AM05 gives rhombohedral Sr2LaBiO6 (space group R-3, #148) a ΔE_f of -2.39 eV per atom.
PBEsol+DMFT gives tetragonal WRu4Al3 (space group I4/mmm, #139) (-2.25% [100] uniaxial strain) a calculated energy band gap of 0.00 eV.
GGA-PBEsol predicts that orthorhombic Mg6HgO7 (space group Immm, #71) has a ΔE_f of -2.38 eV per atom.
GGA-PBEsol gives trigonal SnSi4C5 (space group P3m1, #156) a static k value of 11.2.
r²SCAN predicts that hexagonal Ti2SnN (space group P6_3/mmc, #194) has a cell parameter a of 3.156 Å, a lattice constant c of 13.41 Å, a mass density of 6.558 g/cc and an average nearest-neighbor distance of 2.312 Å.
PET-OMat-S (machine-learned potential) gives trigonal Mg2CdZnTe4 (space group P3m1, #156) a bulk modulus K of 36 GPa.
GGA-PBEsol predicts that CsRb3Au2Bi2 (space group Pm) has a ΔE_f of -0.39 eV per atom.
r²SCAN predicts that tetragonal K2LiIrCl6 (space group I4/m, #87) (remark: without LO-TO splitting) has a top zone-centre optical mode of 331 1/cm.
r²SCAN predicts that monoclinic CoPtCu10 (space group C2/m, #12) (under an applied pressure of 1.5 GPa) has an average DOS within approximately ±0.4 eV of the Fermi level of 0.337 states/eV per atom, a spin polarization near the Fermi level of -12.95 % and a largest single-site spin moment (m_max) of 1.897 μ_B.
SCAN+rVV10 predicts that trigonal LiHgBiF6 (space group P3, #143) has a ΔE_f of -2.36 eV per atom.
r²SCAN+D4 predicts that rhombohedral MgCd2ZnS4 (space group R3m, #160) has a CBM effective mass of 0.19 m0.
LDA predicts that tetragonal zirconium oxysulfide has a calculated minimum direct energy gap of 0.723 eV.
HSE gives orthorhombic BaCdO2 (space group Pnma, #62) (at the lattice parameters of SrCdO2) a calculated energy band gap of 2.51 eV.
GGA-PBEsol gives orthorhombic Al3P2As (space group Imm2, #44) a longitudinal wave velocity of the polycrystalline aggregate of 7.026 km/s, a polycrystalline shear wave velocity of 3.926 km/s and a θ_D from elastic constants of 470.1 K.
rVV10 predicts that monoclinic ZrTiSe3S3 (space group Pm, #6) has a hole effective mass (harmonic mean over directions) of 0.503 m0, a G_H of 23.21 GPa, a Hill-averaged Young's modulus of 58.58 GPa, a maximum phonon frequency at Γ (simulation cell) of 405.4 1/cm, a ΔE_mix vs. Pm ZrTiS6 and Pm ZrTiSe6 of 6.023 meV/atom and a Poisson's ratio ν_H in the Hill approximation of 0.262.
GGA-PBEsol predicts that Ba2Tl2O5 (space group Ima2) has a mass density of 7.845 g/cc, an average nearest-neighbor distance of 2.267 Å, a cell parameter a of 16.87 Å, a unit cell dimension b of 6.311 Å, a lattice constant c of 6.071 Å and a mean distance between the Tl site and its first-shell neighbors of 2.225 Å.
Stillinger-Weber (force field) gives cubic silicon (Si) (space group Ia-3, #206) (-1.2% [111] uniaxial strain) a V/N of 18.0 Å3/atom. In the lab, unstrained Si (Ia-3) shows a volume of 18.26 Å³/atom (diffraction).
r²SCAN gives monoclinic Cu2HgSiSTe2Se (space group Cm, #8) a ΔE_f of -0.26 eV per atom.
PET-OMat-S (machine-learned potential) predicts that trigonal MgHgZn2Te4 (space group P3m1, #156) has a V/N of 32.6 Å3/atom.
optB88-vdW predicts that trigonal RuPt2 (space group P-3m1, #164) has an average DOS within approximately ±0.2 eV of the Fermi level of 1.368 states/eV per atom, an average electron speed at the Fermi level of 3.964 10⁵ m/s, a free-carrier plasma energy averaged over all directions of 7.143 eV, a basal-plane Drude plasma energy ħω_p of 7.577 eV, an intraband plasma frequency ω_p (E ∥ c) of 6.184 eV and an orientationally averaged ρλ figure of merit of 5.136 10⁻¹⁶ Ω m².
PBEsol+DMFT predicts that ZrNbTiN3 (space group P6322) has a largest screened d-shell local moment in the paramagnetic phase of 0.258 μ_B, a maximum instantaneous local moment of a d shell of 1.626 μ_B and a mass enhancement m*/m of 1.208.
GGA-PBEsol gives hexagonal HgWN2 (space group P6_3/mmc, #194) a V/N of 12.7 Å3/atom.
optPBE-vdW predicts that orthorhombic LiZn2GaAl (space group F222, #22) has an average DOS within approximately ±0.4 eV of the Fermi level of 0.384 states/eV per atom.
GGA-PBEsol gives Zr3C2 (space group R3m) a calculated energy band gap of 0.00 eV.
GGA-PBEsol gives PbFCl-type LaSeF (space group P4/nmm) a hole effective mass (harmonic mean over directions) of 0.455 m0, a G_H of 42.49 GPa, a Hill-averaged Young's modulus of 110.3 GPa, an elastic modulus C11 of 145.9 GPa and an elastic modulus C12 of 65.36 GPa.
MACE-MPA-0 (machine-learned potential) predicts that CoMn3Ni4 (space group P4/mmm) (remark: not the ground state) has a ΔE_f of -0.01 eV per atom.
HSE gives cubic Ba3SrO4 (space group Pm-3m, #221) a V/N of 20.2 Å3/atom.
r²SCAN predicts that tetragonal ScTiZr6Cu4 (space group I4mm, #107) has a mass density of 6.611 g/cc, an average nearest-neighbor distance of 2.813 Å, a cell parameter a of 4.483 Å, a lattice constant c of 22.35 Å, an average nearest-neighbor distance around Sc (CN = 13) of 3.014 Å and an average nearest-neighbor distance around Ti (CN = 13) of 3.015 Å.
LDA gives Mn3Pt (space group P4mm) (remark: not the ground state) a total magnetic moment per atom of 0.00 μ_B/atom.
GFN1-xTB (tight binding) predicts that GaAl3As3Sb (space group Cm) (-1.5% biaxial strain in the (100) plane, other dimensions held) (remark: without LO-TO splitting) has a top zone-centre optical mode of 380 1/cm.
PET-OMat-S (machine-learned potential) predicts that K2NiF4-type dicalcium silicate (+2% (100) biaxial strain, out-of-plane dimension fixed) has a lowest optical phonon frequency at Γ (imaginary shown as negative) of 175.3 1/cm.
GGA-PBEsol predicts that cubic ScRhSe (space group F-43m, #216) has a G_H of 40.53 GPa, a Hill-averaged Young's modulus of 109.9 GPa, an elastic modulus C11 of 171.9 GPa, an elastic modulus C12 of 105.0 GPa, an elastic modulus C44 of 46.07 GPa and a Poisson's ratio ν_H in the Hill approximation of 0.356.